Compound & Symmetry & System & Functional & Remark & Result & experiment \\
\hline
Rh2O3(II)-type gallium oxide & - & +1% uniaxial strain along [001] & evGW0@PBEsol & - & theoretical direct band gap 4.618 eV & unstrained Ga2O3 (β, C2/m): smallest direct gap = 4.9 eV (ARPES) \\
BaPb₂V₆O₁₈ (barium lead vanadium oxide) & C2 & +3% shear strain between [001] and [010] & HISS & - & theoretical direct band gap 4.757 eV; E_strain 0.854 meV per atom; stress in shear 0.613 GPa & - \\
ZnTl₂Cl₂ (zinc thallium chloride) & I4/mmm & - & DFT-HSE06 & - & theoretical direct band gap 3.035 eV & - \\
Cd₂Zn₂S₃Te & R3m & -3% biaxial strain in the (0001) plane, other dimensions held & DFT-HSE06 & - & theoretical direct band gap 0.417 eV & - \\
rubidium tellurite & P321 & +1.5% biaxial strain in the (0001) plane & DFT-r2SCAN & - & theoretical direct band gap 4.097 eV & - \\
rubidium hexafluoroantimonate & R3̄ & - & DFT-HSE06 & - & theoretical direct band gap 8.091 eV & - \\
fluorine & Fmmm & at 2 GPa & HSE06+D3(BJ) & - & theoretical direct band gap 5.933 eV & - \\
Cs2NaLiZn2O4 & Cm & - & DFT-PBEsol & - & theoretical direct band gap 1.970 eV & - \\
Hf2N2S & P63/mmc & - & r²SCAN+rVV10 & - & theoretical direct band gap 2.318 eV & - \\
LaBiAl2O6 & R3 & +3% biaxial strain in the (0001) plane & DFT-HSE06 & - & theoretical direct band gap 4.490 eV & - \\
ordered AlAs₀.₅Sb₀.₅ & P3m1 & +0.5% biaxial strain in the (0001) plane & PBE0 & - & theoretical direct band gap 1.524 eV & - \\
bismuth sulfide & P4̄2₁c & - & vdW-DF-C09 & - & theoretical direct band gap 1.158 eV & Bi2S3 (Pnma): smallest direct gap = 1.7 eV (electrodeposited film) \\
MgZn₂S₃ (magnesium zinc sulfide) & P3m1 & +1% biaxial strain in the (0001) plane, other dimensions held & GLLB-SC & - & theoretical direct band gap 3.917 eV & - \\
SrCa₄CdSe₆ (strontium calcium cadmium selenide) & C2/m & - & DFT-HSE06 & - & theoretical direct band gap 2.893 eV & - \\
YIn₆GaN₈ (yttrium indium gallium nitride) & P3m1 & - & DFT-HSE06 & - & theoretical direct band gap 1.123 eV & - \\
Li₂InBiCl₆ (lithium indium bismuth chloride) & R3̄ & - & DFT-HSE06 & - & theoretical direct band gap 3.642 eV & - \\
KCs₂P (potassium cesium phosphide) & Fm3̄m & - & PBEsol+D3 & - & theoretical direct band gap 1.083 eV & - \\
SrRh2As2 & P3221 & on the lattice of SrRh2P2 & DFT-HSE06 & - & theoretical direct band gap 0.586 eV & - \\
In₂GaAlSb₃As & P1 & -1% biaxial strain in the (001) plane & DFT-HSE06 & - & theoretical direct band gap 0.864 eV; E_strain 1.642 meV per atom; average in-plane normal stress (+ tensile, − compressive) -0.833 GPa & - \\
AgCd2GaTe4 & I-42m & -0.5% biaxial strain in the (001) plane & DD-r²SCANH & - & theoretical direct band gap 1.548 eV & - \\
germanium tetrafluoride & I4̄3m & at 4 GPa & DD-RSH-CAM & - & theoretical direct band gap 13.13 eV & - \\
KLiCu2Br4 & I222 & - & GW (G0W0 from r²SCAN) & - & theoretical direct band gap 4.413 eV & - \\
silicon diselenide & Cc & - & HSE06@PBE & - & theoretical direct band gap 2.924 eV & - \\
LaCu₂BiO₂Se₂ & P4mm & +1% biaxial strain in the (100) plane & LC-ωPBE & - & theoretical direct band gap 5.369 eV & - \\
10H-zinc sulfide & - & - & HSEsol & - & theoretical direct band gap 3.250 eV & ZnS (sphalerite, F-43m): band gap = 3.8 eV (p-type) \\
lanthanum sulfide chloride & Pnma & - & DFT-HSE06 & - & theoretical direct band gap 2.734 eV & - \\
Y₃CuS₆ (yttrium copper sulfide) & P1̄ & - & DFT-HSE06 & - & theoretical direct band gap 0.885 eV & - \\
beryllium oxide & P6₃/m & at 6 GPa & DFT-HSE06 & - & theoretical direct band gap 8.526 eV & BeO (wurtzite, P63mc) at ambient pressure: band gap = 10.6 eV \\
BaZrF6 & Cmme & +3% biaxial strain in the (001) plane, other dimensions held & mBEEF & - & theoretical direct band gap 7.044 eV & - \\
Zr₄N₄At₃Br & Fmm2 & - & r²SCAN+D3(BJ) & - & theoretical direct band gap 1.230 eV & - \\
Cd3TeS2 & C2 & - & DFT-HSE06 & doubtful & theoretical direct band gap 1.328 eV & - \\
BaHfPb₂O₆ (barium hafnium lead oxide) & P4mm & - & mBJ & - & theoretical direct band gap 2.024 eV & - \\